DFT results

Task: estimate the r2SCAN+rVV10 result for a trigonal MgCl2 (0001)/hexagonal MoTe2 (0001) junction.
Answer: work of separation (WoS) 0.254 J/m², closest atomic contact across the interface 3.95 Å and interface dipole potential step ΔV -0.119 eV

When GeO2 (P42/mnm) is measured, the formation enthalpy is -580.1 kJ/mol (298.15 K).
Task: estimate the r2SCAN result for rutile germanium oxide.
Answer: formation energy per atom -1.82 eV per atom

Q: What does r2SCAN+rVV10 give for La (001) on YF3 (111) (β-YF3 type)?
A: The interfacial distance is 1.88 Å.

Task: estimate the r2SCAN+rVV10 result for V(110) on MgF2(110) (rutile structure) (remark: this method failed a lab check: a work of adhesion's change between two substrates).
Answer: interfacial cleavage energy 0.910 J/m², W_ad (capped at 2γ_metal) 0.911 J/m² and contact angle θ 134 °

Q: What does r2SCAN+rVV10 with HSE06 band edges give for the trigonal BaMg2As2 (0001)/tetragonal Bi2O2Se (101) heterojunction?
A: The valence band offset E_v(BaMg2As2) − E_v(Bi2O2Se) is 1.05 eV and the conduction band offset E_c(BaMg2As2) − E_c(Bi2O2Se) is 1.68 eV.

Q: What does r2SCAN+rVV10 with HSE06 band edges give for the cubic La2Hf2O7 (110)/monoclinic Cu2SnS3 (010) heterojunction?
A: The valence band offset E_v(La2Hf2O7) − E_v(Cu2SnS3) is -2.18 eV and the conduction band offset E_c(La2Hf2O7) − E_c(Cu2SnS3) is 3.12 eV.

Q: What does r2SCAN+rVV10 give for a cubic La (111)/cubic CaF2 (111) junction, coincidence cell 2 (remark: this method failed a lab check: work of separation)?
A: The work of separation (WoS) is 0.623 J/m².

Q: What does r2SCAN give for the (130) surface of Lu2HfTi3Ga3N3 (space group Cm)?
A: The γ_surf is 1.67 J/m².

Task: estimate the r2SCAN+U result for Ti2FeO5F (space group No. 109).
Answer: magnetic moment per atom 0.00 μB per atom

Q: What does r2SCAN+rVV10 give for an orthorhombic Cu3Sn (100)/cubic AlP (110) junction?
A: The closest atomic contact across the interface is 2.28 Å and the interface dipole potential step ΔV is 0.0917 eV.

Q: What does r2SCAN+rVV10 give for a cubic Fe (100)/cubic NaI (100) junction?
A: The closest atomic contact across the interface is 3.09 Å and the interface dipole potential step ΔV is 0.881 eV.

Task: estimate the r2SCAN result for Os3TiZrSc (space group No. 139).
Answer: density 12.93 g/cm³, energy above the convex hull of competing phases 22 meV atom⁻¹, E_coh per atom 7.04 eV per atom and electronic DOS g(E_F) 0.32 per eV per atom

Task: estimate the r2SCAN+rVV10 result for Fm-3m LiF(100) on P42/mnm MgH2(110).
Answer: work of separation (WoS) 0.442 J/m², closest atomic contact across the interface 1.81 Å and interface dipole potential step ΔV -2.03 eV

Q: What does r2SCAN give for the (10-11) surface of Na3CuTa4O12 (space group R3)?
A: The γ_surf is 1.14 J/m².

Q: What does r2SCAN+rVV10 with HSE06 band edges give for ML Sb2Te3 on a HfTe2 electrode (remark: this method failed a lab check: a barrier's change between two contacts, against spectra)?
A: The Schottky barrier Φ_n is 0.371 eV and the Schottky barrier Φ_p is 0.363 eV.

Q: What does a dielectric-dependent hybrid + spin-orbit coupling give for Y0.5Bi0.5ScO3/Sr0.5Pb0.5Hf0.5Ti0.5O3 on SrTiO3(001) (remark: this method failed a lab check: barrier for electrons)?
A: The conduction band offset E_c(Sr0.5Pb0.5Hf0.5Ti0.5O3) − E_c(Y0.5Bi0.5ScO3) is -1.08 eV.

Q: What does HSE06 + spin-orbit coupling give for a GaSb/In0.5Al0.375Ga0.125As heterostructure on In0.625Al0.375As(001)?
A: The conduction band offset E_c(In0.5Al0.375Ga0.125As) − E_c(GaSb) is -0.533 eV, the valence band offset E_v(GaSb) − E_v(In0.5Al0.375Ga0.125As) is 0.962 eV, the calculated band gap of GaSb is 0.688 eV and the calculated band gap of In0.5Al0.375Ga0.125As is 1.12 eV.

Q: What does r2SCAN+rVV10 give for a cubic Al (100)/cubic Cu3TaTe4 (100) junction?
A: The closest atomic contact across the interface is 2.44 Å and the interface dipole potential step ΔV is 0.476 eV.

Task: estimate the r2SCAN+rVV10 result for Im-3m Fe(100) on R-3m B6P(10-11).
Answer: closest atomic contact across the interface 2.10 Å and interface dipole potential step ΔV -1.10 eV

Q: What does r2SCAN give for Ni3ZnAl6 (space group P-3m1)?
A: The magnetic moment per atom is 0.00 μB per atom.

Task: estimate the r2SCAN result for Al2Fe6H (space group No. 225).
Answer: maximum local magnetic moment 2.37 μ_B, magnetisation μ_0M 1.70 T, absolute spin polarisation at the Fermi level 1 % and energy of the lowest non-ferromagnetic order relative to the ferromagnetic state 135 meV per magnetic atom

Task: estimate the r2SCAN+rVV10 result for a hexagonal NbAu2 (11-20)/tetragonal Ba2ZrO4 (001) junction (remark: this method failed a lab check: work of separation).
Answer: work of separation (WoS) 1.44 J/m²

Q: What does r2SCAN+rVV10 give for the ZrSiTe bilayer?
A: The normal interface stiffness (K_nn) is 38.8 GPa/nm, the shear stiffness per unit area is 38.2 GPa/nm and the interlayer gap between outermost atomic planes is 2.96 Å.

Task: estimate the r2SCAN+rVV10 result for a cubic SrF2 (111)/orthorhombic MgTe2O5 (010) junction.
Answer: work of separation (WoS) 0.654 J/m², closest atomic contact across the interface 1.94 Å and interface dipole potential step ΔV -0.331 eV

Task: estimate the r2SCAN+rVV10 result for a hexagonal Mg (0001)/cubic Co2FeAl (110) junction, coincidence cell 2.
Answer: work of separation (WoS) 2.38 J/m², closest atomic contact across the interface 2.48 Å and work function difference (Mg minus Co2FeAl) -1.01 eV

Task: estimate the r2SCAN+rVV10 with HSE06 band edges result for a PtSSe/HfS2 van der Waals heterostructure (remark: this method failed a lab check: barrier for holes).
Answer: valence band offset E_v(HfS2) − E_v(PtSSe) -0.820 eV

Q: What does r2SCAN with hybrid band edges give for amorphous SrTiO3 on 4H-SiC (remark: a learned potential made the glass; this method failed a lab check: barrier for electrons)?
A: The conduction band offset (CBO, SrTiO3 relative to 4H-SiC) is 0.0180 eV.

Q: What does r2SCAN+rVV10 give for a cubic SiGe (110)/monoclinic Zn2V2O7 (021) junction?
A: The work of separation (WoS) is 1.78 J/m², the closest atomic contact across the interface is 1.65 Å and the interface dipole potential step ΔV is -0.421 eV.

Task: estimate the r2SCAN result for Ru/HfSiO4 (remark: a learned potential made the glass; this method failed a lab check: effective work function on HfO₂).
Answer: effective gate work function φ_m,eff 4.63 eV

Task: estimate the HSE06 + spin-orbit coupling result for an In0.125Ga0.875As0.125Sb0.875/Al0.4375Ga0.5625Sb heterostructure on GaSb(001).
Answer: conduction band offset E_c(Al0.4375Ga0.5625Sb) − E_c(In0.125Ga0.875As0.125Sb0.875) 0.552 eV, valence band offset E_v(In0.125Ga0.875As0.125Sb0.875) − E_v(Al0.4375Ga0.5625Sb) 0.164 eV, calculated band gap of In0.125Ga0.875As0.125Sb0.875 0.404 eV and calculated band gap of Al0.4375Ga0.5625Sb 1.12 eV

Task: estimate the r2SCAN+rVV10 result for a hexagonal CdS (10-10)/cubic BaZrO3 (100) junction.
Answer: work of separation (WoS) 0.742 J/m², closest atomic contact across the interface 2.19 Å and interface dipole potential step ΔV 2.48 eV

Task: estimate the r2SCAN result for Zr9O10 (space group Cm).
Answer: formation energy per atom -3.00 eV per atom